Simulation summary

Formula	Symmetry	Case	experiment	Theory	Calculated energy band gap [eV]
Al$_{2}$B$_{2}$N$_{3}$As	#25	at 6 GPa	-	HSE06@PBE	1.13
Pb$_{4}$SnS$_{2}$Te$_{3}$	#12	+1% biaxial strain in the (001) plane	-	DFT (LDA)	0.00
K$_{2}$PtH$_{6}$	#225	+1.2% biaxial strain in the (110) plane	-	DFT-PBE	3.96
β-SiC	-	-	band gap 2.2 eV (3C, 298 K)	TASK	1.98
YReFe$_{2}$Si$_{2}$	#65	-	-	optB88-vdW	0.00
YGa$_{3}$Al$_{2}$N$_{6}$	#156	-	-	HSE06+D3(BJ)-ATM	3.24
Ag$_{2}$CuSn	#25	+2% biaxial strain in the (001) plane, other dimensions held	-	DFT (LDA)	0.00
NaCl-type CsBr	-	-4.5% biaxial strain in the (001) plane	unstrained CsBr (Pm-3m): band gap 7.3 eV	GW (G0W0@LDA)	6.61